Al4PSb3 in P3m1
functional: PET-OMat-S (machine-learned potential)
remark: without LO-TO splitting
maximum zone-center phonon frequency (no LO-TO splitting): 403 cm⁻¹

pseudowollastonite-type SrSiO3, -0.8% biaxial strain in the (100) plane
functional: HSE06
remark: without LO-TO splitting
maximum zone-center phonon frequency (no LO-TO splitting): 1163 cm⁻¹

Cd3Mg2S5 in R3m
functional: PBEsol
remark: without LO-TO splitting
maximum zone-center phonon frequency (no LO-TO splitting): 370 cm⁻¹

Ni2Cu2Al in I4/mmm, -1% biaxial strain in the (001) plane
functional: PBEsol
remark: without LO-TO splitting
maximum zone-center phonon frequency (no LO-TO splitting): 338 cm⁻¹

ZrGeO4 in I-4m2, #119
functional: r2SCAN
remark: without LO-TO splitting
maximum zone-center phonon frequency (no LO-TO splitting): 730 cm⁻¹
experiment: ZrGeO4 (I41/a): highest zone-centre phonon 802 cm⁻¹ (powder, Raman spectroscopy)

ordered Rb0.5K0.5Br in Fm-3m, #225, on the lattice of RbKCl2
functional: revPBE0
remark: without LO-TO splitting
maximum zone-center phonon frequency (no LO-TO splitting): 101 cm⁻¹

Cd2MgS2Te in I-4m2
functional: SevenNet-l3i5 (machine-learned potential)
remark: without LO-TO splitting
maximum zone-center phonon frequency (no LO-TO splitting): 302 cm⁻¹

Sc2Se3 in R-3c, #167
functional: PBEsol
remark: without LO-TO splitting
maximum zone-center phonon frequency (no LO-TO splitting): 294 cm⁻¹